{"formula": "S", "sg": "P3221", "xc": "AM05", "remark": "doubtful: it relaxed to a cell whose proportions differ from the given one's by over 8%", "volume [A^3/atom]": 30.3, "expt.": "S (Fddd): volume 25.78 Å³/atom (diffraction)"}
{"formula": "W4S5Se3", "sg": "P3m1", "case": "-1% biaxial strain in the (0001) plane", "xc": "PBE+D3(BJ)", "unit-cell parameter a [Å]": 3.168, "lattice constant c [Å]": 24.85, "volumetric mass density [g/cm^3]": 8.704, "average nearest-neighbor distance ⟨dNN⟩ [Å]": 2.435, "shortest W nearest-neighbour distance [Å]": 2.403, "distance from tungsten to the furthest atom in its first coordination sphere [Å]": 2.524}
{"formula": "SnPbSSe", "sg": "R3m", "xc": "rSCAN", "remark": "doubtful: it includes the strain energy of another functional's geometry", "enthalpy of formation [eV per atom]": -0.53}
{"formula": "Pt4SiGe3", "sg": "Pm", "xc": "GGA-PBE", "volume [A^3/atom]": 16.5}
{"formula": "delta-Al3Pd2", "xc": "GGA-PBE", "volume [A^3/atom]": 16.3}
{"formula": "Mg2SnSiO6", "sg": "Cc", "case": "on the lattice of Mg2GeSiO6", "xc": "GGA-PBEsol", "average nearest-neighbor distance ⟨dNN⟩ [Å]": 1.813, "average of the 4 shortest interatomic distances from the Sn site [Å]": 1.937}
{"formula": "MgZnO2", "sg": "P3m1", "case": "[0001] axis strained uniaxially by +1%", "xc": "rigid-ion Morse (force field)", "strain energy per atom [meV per atom]": 0.277, "uniaxial stress (+ tensile, − compressive) [GPa]": 0.777}
{"formula": "AuInCo4Se8", "sg": "F-43m", "xc": "r2SCAN meta-GGA", "remark": "doubtful: it includes the strain energy of another functional's geometry", "enthalpy of formation [eV per atom]": -0.35}
{"formula": "GaInN2", "sg": "R-3m", "xc": "GGA-PBE", "volume [A^3/atom]": 11.6}
{"formula": "SnReS2Se2", "case": "freestanding sheet", "xc": "GGA-PBE", "WF [eV]": 5.31}
{"formula": "Zr2SnPtSe8", "case": "sheet, on the lattice of Zr2SnPtS8", "xc": "revPBE", "VBM depth below vacuum [eV]": 5.11}
{"formula": "AuCo3Sn4", "sg": "C2/m", "xc": "PET-OMat-S (machine-learned potential)", "lowest zone-centre optic mode frequency (negative when imaginary) [cm⁻¹]": 63.82}
{"formula": "tin monoxide", "case": "freestanding sheet", "xc": "WC", "VBM depth below vacuum [eV]": 5.34}
{"formula": "TcO3", "sg": "Pm-3m", "xc": "GGA-PBEsol", "bulk modulus B0 [GPa]": 231}
{"formula": "Hf4Cr2CN", "sg": "P-3m1", "xc": "PET-OMat-S (machine-learned potential)", "lowest zone-centre optic mode frequency (negative when imaginary) [cm⁻¹]": 39.54}
{"formula": "Cd5ZnSSe5", "sg": "Pm", "case": "[010] axis strained uniaxially by +3.6%", "xc": "GGA-PBE", "unit-cell parameter a [Å]": 7.325, "lattice parameter b [Å]": 4.436, "lattice constant c [Å]": 10.47, "volumetric mass density [g/cm^3]": 5.146, "average nearest-neighbor distance ⟨dNN⟩ [Å]": 2.599, "shortest Zn nearest-neighbour distance [Å]": 2.482}